Simulation summary

At the SevenNet-l3i5 (machine-learned potential) level, tetragonal Pb2HfRuO6 (P4/mmm) shows a volume per atom of 14 Å3/atom.

At the PET-MAD-S 1.6 (machine-learned potential) level, orthorhombic Ta3NbC4 (Cmmm) shows a volume per atom of 11 Å3/atom.

According to SevenNet-l3i5 (machine-learned potential), orthorhombic SiCO4 (C222_1) (at 15 GPa) has a volume per atom of 9 Å3/atom.

According to DFT (LDA), rhombohedral NiTe (R3m) has a volume per atom of 18 Å3/atom. In experiments on NiTe (P63/mmc), the volume is 18.45 Å³/atom (diffraction).

At the DFT-PBEsol level, rhombohedral Ge (R-3) (at 8 GPa) shows a volume per atom of 19 Å3/atom. As measured, Ge (Fd-3m) at ambient pressure has a volume of 22.63 Å³/atom (diffraction).

At the DFT-PBE level, cubic Co (Fm-3m) shows a volume per atom of 11 Å3/atom. In experiments on it, the volume is 11.13 Å³/atom (291 K, diffraction).

At the rigid-ion Morse (force field) level, trigonal GeSi3O8 (P312) shows a volume per atom of 18 Å3/atom.

At the DFT-PBEsol level, VRuSi (F-43m) shows a volume per atom of 15 Å3/atom.

According to rev-vdW-DF2, hexagonal B6N5Sb (P-62m) has a volume per atom of 11 Å3/atom.

According to r²SCAN+rVV10, tetragonal Na3V6N11 (P4bm) (at 5 GPa) has a volume per atom of 13 Å3/atom.

At the DFT-PBE level, orthorhombic Y2Sc4AlN7 (Imm2) (uniaxial strain ∥ [100]: +3%) shows a volume per atom of 12 Å3/atom.

At the optB88-vdW level, orthorhombic GeNbCSn (Pmm2) shows a volume per atom of 21 Å3/atom.

According to DFT-PBE, monoclinic GaAl3O6 (Cm) has a volume per atom of 10 Å3/atom.

At the DFT-PBE level, rhombohedral SmPrCo17 (R3m) shows a volume per atom of 13 Å3/atom.

According to DFT-PBEsol, tetragonal Sr2ZrTiO6 (I4/m) (+1.5% biaxial strain parallel to (100)) has a volume per atom of 13 Å3/atom.

According to SCAN, tetragonal PbS2 (I4/mcm) has a volume per atom of 23 Å3/atom.

At the DFT-PBE level, α-quartz GeO2 (P3221) shows a volume per atom of 14 Å3/atom. In experiments on it, the volume is 13.53 Å³/atom (diffraction).

At the PET-OMat-S (machine-learned potential) level, orthorhombic Rb2VPAs (Immm) (at 3 GPa) shows a volume per atom of 26 Å3/atom.

According to DFT (LDA), tetragonal In3GaTe4 (I422) has a volume per atom of 29 Å3/atom.

At the WC level, monoclinic W6C5 (C2/m) shows a volume per atom of 11 Å3/atom.

At the MACE-MPA-0 (machine-learned potential) level, HfVO4 (Pmc21) (+1% uniaxial strain along [001]) shows a volume per atom of 19 Å3/atom.

At the PBE+U level, orthorhombic BaHoCo4O7 (Cmc2_1) shows a volume per atom of 14 Å3/atom.

According to PET-OMAD-S (machine-learned potential), orthorhombic MgHfSc2 (Pmm2) (at 8 GPa) has a volume per atom of 20 Å3/atom.

According to SevenNet-0 (machine-learned potential), cubic WS3 (Pm-3m) (+1.5% biaxial strain parallel to (001)) has a volume per atom of 26 Å3/atom.